DFT results

strontium calcium indium nitride (Sr2Ca2In2N) (No. 141) by r²SCAN+D3(BJ)-ATM (remark: doubtful: it includes the strain energy of another functional's geometry) => ΔE_f -0.74 eV/atom
Ba5Ag2Sn intermetallic (No. 69), neutral native Ag interstitial, 32-atom simulation cell, with respect to the elemental phases by PBEsol => defect formation enthalpy ΔH_f 0.55 eV
Zr2Ti4NbN7 (Immm), Mn substituting for Ti (site 1 of 2), 12.5% Mn by HSE06 => density of states N(E) averaged over approximately E_F ± 0.4 eV 0.287 states/eV per atom, spin polarization near E_F -1.58 %, net magnetic moment of the simulation cell (spin only) 4.542 μ_B, highest spin moment of any atom 4.187 μ_B
BaCaSn (Pnma), (001) surface, 19.1 Å film by HSE06 => VBM depth below vacuum 2.52 eV
copper bismuth oxide (CuBi3O6) (No. 10) by PBEsol (remark: doubtful) => hole effective mass (harmonic mean over directions) 2.022 mₑ
barium cobalt nitride (Ba2CoN2) (No. 139), (001) facet, 6.3 Å thick by PBEsol+SOC => WF 1.42 eV
barium indium oxide (Ba2In2O5) (No. 12) by HLE17 => calculated widest band gap in the vicinity of the Fermi level 2.583 eV, calculated energy of the lowest unoccupied state relative to the highest occupied state 2.583 eV [measured: Ba2In2O5 (Ima2): optical gap 2.94 eV (at an unstated temperature, by diffuse reflectance spectroscopy, on a polycrystal)]
hafnium niobium vanadium nitride (HfNb2VN4) (No. 156), neutral Hf on the Nb site (site 1 of 2), 32-atom simulation cell, with respect to the elemental phases by r²SCAN (remark: doubtful) => defect formation enthalpy ΔH_f -0.87 eV
MnV2Co4Ga intermetallic (No. 107) by PBEsol (remark: doubtful: it relaxed to a cell whose proportions differ from the given one's by over 8%) => atomic volume 11.4 Å^3/atom
CoNi intermetallic, slab cut parallel to the (001) plane, ~8 Å slab cut parallel to {10-11} of the hexagonal parent structure, with Mn occupying the outermost Co sites by PBEsol => WF 4.97 eV
Ti2Ni intermetallic (No. 227) by rMS-RPBEl (remark: doubtful: it includes the strain energy of another functional's geometry) => ΔE_f -0.30 eV/atom [measured: formation enthalpy -75.9 kJ/mol (solution calorimetry in liquid Al)]
ordered In0.2Ga0.8Sb (No. 44) by GW (G₀W₀@r²SCAN) => 50th-percentile optical transition energy 3.803 eV
Ca3PtAl3Sn2 intermetallic, slab cut parallel to the (10-10) plane, roughly 12 angstroms thick, using the ordered phase's crystallographic axes, outermost calcium atoms replaced by lithium by PBEsol => calculated bandgap 0.00 eV
VPd5 intermetallic (No. 65), (100) facet, 7.7 Å thick by PBEsol => density of states N(E) averaged over approximately E_F ± 0.2 eV 1.025 states/eV per atom, spin polarization near E_F 30.30 %, highest spin moment of any atom 0.666 μ_B
zirconium niobium molybdenum nitride (Zr2NbMo3N6) (No. 149), Sn-on-Zr substitution (site 1 of 2), 1 of 6 replaced by r²SCAN => density of states N(E) averaged over approximately E_F ± 0.4 eV 0.364 states/eV per atom
hafnium titanium silicide (Hf2TiSi2) (No. 127), (100) facet, 10.1 Å thick by r²SCAN => nearest-neighbor distance averaged over all atoms 2.569 Å, slab thickness between the outermost nuclei 8.913 Å, separation of the closest pair of atoms 2.404 Å
tin bismuth sulfide (SnBi4S7) (No. 164), As-on-S substitution (site 2 of 4), 1 of 21 replaced by r²SCAN0 => calculated widest band gap in the vicinity of the Fermi level 1.017 eV, calculated energy of the lowest unoccupied state relative to the highest occupied state 1.017 eV, net magnetic moment of the simulation cell (spin only) 1 μ_B, highest spin moment of any atom 0.212 μ_B
orthorhombic Ba2SiO4 (Pnma), Ga substituting for Si, 1 in 4 by r²SCAN => lattice constant a 7.570 Å, lattice constant b 5.773 Å, unit-cell parameter c 10.40 Å, average nearest-neighbor distance at the 4-coordinate dopant site 1.833 Å, relative variation of the volume per atom 1.562 %
Tl2PdClBr3 (010) surface (No. 38), 20.2 Å thick by r²SCAN => calculated minimum direct energy gap 1.096 eV
zircon-type ZrSiO4, Mg-on-Si substitution, 1 of 6 replaced by SCAN (remark: doubtful: it includes the strain energy of another functional's geometry) => substitution energy 7.68 eV
iridium nickel indium carbide (Ir2Ni4In2C) (No. 123), neutral In on the Ir site, 36 atoms/cell by r²SCAN => mean outward displacement of first-shell atoms from the defect site 0.154 Å, max. displacement of host atoms 0.154 Å
BaZn2 intermetallic (No. 74), (110) facet, 8.4 Å thick by AM05 => density of states N(E) averaged over approximately E_F ± 0.2 eV 0.689 states/eV per atom
Nb3GaN (Cmcm) by PBEsol => bulk modulus K 222 GPa
cobalt tantalum niobium selenide (CoTaNbSe6) (No. 8) by r²SCAN+rVV10 => ΔE_f -0.70 eV/atom